DFT results

## B4P3As (space group I-42m), -2% uniaxial strain along [001]
GGA-PBEsol results
V/N: 11.9 Å^3/atom

## Al (space group R-3m, No. 166)
GGA-PBEsol results
V/N: 23.3 Å^3/atom
experiment: Al (Fm-3m): volume = 16.60 Å³/atom (diffraction)

## Cr4Al3 (space group I4/mmm, No. 139), biaxially strained by -0.8% in the (001) plane
r²SCAN results
remark: doubtful
V/N: 13.3 Å^3/atom

## C18H10F2N2O4 (space group P-1, No. 2), at p = 1 GPa
r²SCAN+rVV10 results
V/N: 9.3 Å^3/atom
experiment: C18H10F2N2O4 (P-1) at ambient pressure: volume = 10.92 Å³/atom (293 K, diffraction)

## Mg6Rh2Pt (space group P-3m1, No. 164)
SevenNet-0 (machine-learned potential) results
V/N: 17.3 Å^3/atom

## HfZrCu2Ga2 (space group P-6m2, No. 187), uniaxial strain ∥ [0001]: -1%
HSE results
V/N: 16.4 Å^3/atom

## Fe3Au8 (space group C2/m, No. 12), ferromagnetic order
r²SCAN results
V/N: 16.3 Å^3/atom

## C14H8AuBi6O2 (space group P-1), at 3 GPa
r²SCAN+D3(BJ) results
V/N: 13.1 Å^3/atom

## Hf4InGaN2 (space group P-6m2)
r²SCAN results
V/N: 16.0 Å^3/atom

## Co5PdNi2 (space group R3m, No. 160)
EAM (force field) results
V/N: 11.7 Å^3/atom

## SnSi3S8 (space group C2)
GGA-PBEsol results
V/N: 23.2 Å^3/atom

## Ti4CdSiC2 (space group P-6m2, No. 187)
MS1 results
V/N: 13.9 Å^3/atom

## VAu (space group P4/mmm)
optPBE-vdW results
remark: not the ground state; doubtful
V/N: 15.7 Å^3/atom

## Zr4Co (space group Ibam)
GGA-PBEsol results
V/N: 19.8 Å^3/atom

## CsRbH2Cl4 (space group I422, No. 97), at p = 1.5 GPa
MACE-MPA-0 (machine-learned potential) results
V/N: 26.8 Å^3/atom

## Co21NiPt2 (space group Immm, No. 71), at p = 1.5 GPa
SevenNet-0 (machine-learned potential) results
V/N: 11.2 Å^3/atom

## Fr2KAlCl6 (space group Fm-3m, No. 225)
PET-MAD-S 1.6 (machine-learned potential) results
V/N: 30.5 Å^3/atom

## TiPtPb (space group F-43m, No. 216)
SCAN results
V/N: 20.2 Å^3/atom

## TiWV2C4 (space group C2/m, No. 12)
PET-OMat-S (machine-learned potential) results
V/N: 9.7 Å^3/atom

## Pb2SnSTe2 (space group I4/mmm, No. 139), at p = 4.5 GPa
GGA-PBEsol results
V/N: 28.2 Å^3/atom

## NbIrCoCu (space group F-43m, No. 216)
vdW-DF-cx results
V/N: 13.4 Å^3/atom

## PbHgSe2 (space group P4/mmm, No. 123)
r²SCAN results
V/N: 27.0 Å^3/atom

## URhSn (space group P-62m, No. 189)
GGA-PBEsol results
V/N: 20.2 Å^3/atom

## In4GaPSb4 (space group Imm2, No. 44)
r²SCAN results
V/N: 31.9 Å^3/atom

## NiIn4 (space group I4/mmm, No. 139)
GGA-PBEsol results
V/N: 21.1 Å^3/atom

## NiPdSi2 (space group Pmc2_1, No. 26)
LAK results
V/N: 13.7 Å^3/atom

## SiH3BrClF (space group Pnma, No. 62)
rVV10 results
V/N: 17.4 Å^3/atom

## Ba2MgSO6 (space group Fm-3m, No. 225)
GGA-PBEsol results
V/N: 11.7 Å^3/atom

## LiSc4Co2 (space group R-3m, No. 166)
r²SCAN results
remark: doubtful: it relaxed to a cell whose proportions differ from the given one's by over 8%
V/N: 17.8 Å^3/atom

## Ni8Zn5HgGe2 (space group Cmmm), +0.8% biaxial strain in the (001) plane
r²SCAN results
V/N: 12.3 Å^3/atom

## Pd2Si (space group Fm-3m)
LDA results
V/N: 14.7 Å^3/atom
experiment: Pd2Si (P-62m): volume = 13.94 Å³/atom (diffraction)

## TaCoTe2 (space group P2_1/c, No. 14), at p = 6 GPa
rev-vdW-DF2 results
V/N: 20.2 Å^3/atom
experiment: TaCoTe2 (P21/c) at ambient pressure: volume = 22.21 Å³/atom (298 K, diffraction)